When Cd0.2Zn0.8S (alloy, F-43m) is measured, the band gap is 3.25 eV (film, 190 nm, optical absorption). We ran SOGGA on the (100) surface of orthorhombic ordered Cd0.2Zn0.8S in #44 (7.7 Å thick film) and found that its calculated energy band gap is 2.2 eV. We ran r2SCAN+D3(BJ)-ATM on a sheet of InGa2TeSe2 in Cm (1 layer) (remark: doubtful) and found that its EA is 3.8 eV. When monoclinic Br6Pb6S2Se in #12 is calculated with MACE-MPA-0 (machine-learned potential) (remark: doubtful: it includes the strain energy of another functional's geometry), the mixing enthalpy with respect to R-3m Pb2SeBr2 and R-3m Pb2SBr2 is -0.063 meV atom⁻¹. When a neutral Pt-on-Ti antisite in ZrTiPt2Si2 in P-4m2 (48-atom cell) is calculated with PBEsol, the calculated widest band gap in the vicinity of the Fermi level is 0.314 eV and the calculated E_gap (HOMO-LUMO) is 0.056 eV. We ran r2SCAN+D3(BJ) on orthorhombic silicon monotelluride in #36 and found that its cell volume per atom is 29 Å^3/atom. When the W_Ca defect in fluorite calcium fluoride (1 of 8 replaced) is calculated with r2SCAN+D3(BJ)-ATM, the net magnetic moment of the simulation cell (spin only) is 4 μB and the largest single-site spin moment (m_max) is 2.349 μB. We ran r2SCAN+D3(BJ) on the I_i^{0} defect in trigonal hafnium triiodide in #162 (24-atom host supercell) and found that its calculated E_gap (HOMO-LUMO) is 0.000 eV. We ran HSE06 on the S_N defect (next to 3 Nb and 3 Ti) in trigonal ordered Zr0.5Ti0.5NbN2 in #156 (1 of 16 replaced) and found that its DOS near E_F (about ±0.4 eV) is 0.208 states/eV per atom. When the (110) surface of tetragonal ordered Zr0.8Ti0.2C in #139 (4.6 Å thick film) is calculated with r2SCAN, the work function φ is 3.1 eV. We ran HSE06+D3 on orthorhombic copper(I) dicyanamide in #63 and found that its calculated widest band gap in the vicinity of the Fermi level is 3.874 eV and its calculated E_gap (HOMO-LUMO) is 3.874 eV. We ran BEEF-vdW on vanadium substituting for Mn in tetragonal CoIr2Mn in #123 (1 of 8 replaced) (remark: doubtful: it includes the strain energy of another functional's geometry) and found that its substitutional energy is -1.1 eV. When the (010) surface of monoclinic AgO6Sr5 in #12 (15.8 Å thick film) is calculated with HSEsol, the DOS near E_F (about ±0.2 eV) is 0.225 states/eV per atom. When the As_Si defect in triclinic Cu5S7Si2 in #1 (1 of 4 replaced) is calculated with PET-OMAD-S (machine-learned potential), the substitutional energy is 1.9 eV. We ran EV93 on the (11-20) surface of trigonal NTiV in #156 (4.3 Å thick film) and found that its DOS near E_F (about ±0.2 eV) is 0.860 states/eV per atom. When a nanosheet of triclinic LiCN4H2O in #2 (2 layers thick) is calculated with rVV10, the electron band mass is 4.93 mₑ. We ran r2SCAN+D3(BJ) on a nanosheet of monoclinic ordered In0.75Ga0.25Se0.5S0.5 in #6 (1-layer) and found that its cleavage energy is 0.3 J/m^2. We ran r2SCAN+D4 on the Se_F defect in cubic Cs3FO4S in #215 (1 of 4 replaced) (remark: doubtful: differences from other cells or methods may come from unequal k-meshes, smearings or other settings) and found that its largest single-site spin moment (m_max) is 0.772 μB. When Ir substituting for Cu in theta-Al2Cu in I4/mcm (25% Ir) is calculated with HSE06, the DOS near E_F (about ±0.4 eV) is 0.332 states/eV per atom. We ran r2SCAN+D4 on the (100) surface of orthorhombic MgS2TeZn2 in #44 (8.0 Å thick film) and found that its EA is 3.2 eV. We ran LDA on the Sb_P defect in orthorhombic AgCu2PS4 in #31 (1 of 4 replaced) (remark: doubtful: it includes the strain energy of another functional's geometry) and found that its substitutional energy is 1.2 eV. When Ag2GaAl4 in R-3m is calculated with PBEsol (remark: without LO-TO splitting), the ω_max(Γ) is 327 1/cm. In the lab, undoped Cu2MgS4Si (Pmn21) shows a band gap of 3.2 eV (powder, UV/Vis/NIR diffuse reflectance). We ran ωB97X on the Ge_Mg defect in wurtz-stannite Cu2MgS4Si (1 of 4 replaced) and found that its calculated widest band gap in the vicinity of the Fermi level is 7.298 eV and its calculated E_gap (HOMO-LUMO) is 7.298 eV. We ran HSE06 on the (100) surface of tetragonal GeK2MgS4 in #121 (7.6 Å thick film) and found that its calculated energy band gap is 4.2 eV. We ran optB88-vdW on the (100) surface of tetragonal BaGa2IrPt in #129 (8.7 Å thick film) (remark: doubtful: it includes the strain energy of another functional's geometry) and found that its surface energy per unit area is 1.2 J/m^2.